{"formula": "HfGa2", "sg": "I41/amd, no. 141", "xc": "r2SCAN meta-GGA", "volume [A^3/atom]": 17, "measured": "volume = 17.36 Å³/atom (diffraction)"}
{"formula": "EuNi2V2O8", "sg": "R-3, no. 148", "xc": "r²SCAN+U", "volume [A^3/atom]": 12}
{"formula": "Ba6Ga2Sn", "sg": "Immm, no. 71", "xc": "r2SCAN meta-GGA", "volume [A^3/atom]": 44}
{"formula": "BaCo2Ga9", "sg": "P6/mmm, no. 191", "xc": "r2SCAN meta-GGA", "volume [A^3/atom]": 17}
{"formula": "CrRu2", "sg": "C2/m, no. 12", "xc": "r2SCAN meta-GGA", "volume [A^3/atom]": 13}
{"formula": "TaPt6Zn", "sg": "P4/mmm, no. 123", "xc": "r2SCAN meta-GGA", "volume [A^3/atom]": 15}
{"formula": "LaPd4Au", "sg": "Cmmm, no. 65", "xc": "r2SCAN meta-GGA", "volume [A^3/atom]": 19}
{"formula": "RbNaAg2Br4", "sg": "I222, no. 23", "xc": "r²SCAN+rVV10", "volume [A^3/atom]": 30}
{"formula": "SrAgGa2Al", "sg": "I-4m2, no. 119", "xc": "r2SCAN meta-GGA", "volume [A^3/atom]": 21}
{"formula": "CuGa2AsSe2", "sg": "Cmc21", "xc": "r2SCAN meta-GGA", "volume [A^3/atom]": 22}
{"formula": "Ca2LaS3", "sg": "P-3m1, no. 164", "xc": "r2SCAN meta-GGA", "volume [A^3/atom]": 24}
{"formula": "Sc8P3NSe4", "sg": "R-3m, no. 166", "xc": "r2SCAN meta-GGA", "volume [A^3/atom]": 19}
{"formula": "VW2Pt8", "sg": "C2/m, no. 12", "xc": "r2SCAN meta-GGA", "volume [A^3/atom]": 15}
{"formula": "Sc4AgAuGa2", "sg": "R-3m, no. 166", "xc": "r2SCAN meta-GGA", "volume [A^3/atom]": 19}
{"formula": "Ca2Cu3Zn4Al", "sg": "P-4m2", "xc": "r2SCAN meta-GGA", "volume [A^3/atom]": 18}
{"formula": "Sc4Ni2PdIn", "sg": "R-3m", "xc": "r2SCAN meta-GGA", "volume [A^3/atom]": 18}
{"formula": "lammerite-beta (Cu3(AsO4)2)", "sg": "P21/c, no. 14", "xc": "r2SCAN meta-GGA", "volume [A^3/atom]": 12, "measured": "volume = 11.89 Å³/atom (diffraction)"}
{"formula": "Rb2TcCl6", "sg": "I4/mmm, no. 139", "xc": "r²SCAN+rVV10", "volume [A^3/atom]": 27}
{"formula": "Na4SrSi2Te6", "sg": "C2", "xc": "r²SCAN+rVV10", "volume [A^3/atom]": 31}
{"formula": "Cs3TbEr2S6", "sg": "C2/m", "xc": "r²SCAN+rVV10", "volume [A^3/atom]": 28}
{"formula": "Y2Tc2O7", "sg": "Fd-3m, no. 227", "xc": "r2SCAN meta-GGA", "volume [A^3/atom]": 12}
{"formula": "BaNiGa3", "sg": "I4mm, no. 107", "xc": "r2SCAN meta-GGA", "volume [A^3/atom]": 21}
{"formula": "CaZn2(AsO4)2·4H2O", "sg": "Pc, no. 7", "xc": "r2SCAN meta-GGA", "volume [A^3/atom]": 11, "measured": "volume = 10.87 Å³/atom (diffraction)"}
{"formula": "Li4MnSiO6", "sg": "C2, no. 5", "xc": "r²SCAN+U", "volume [A^3/atom]": 8}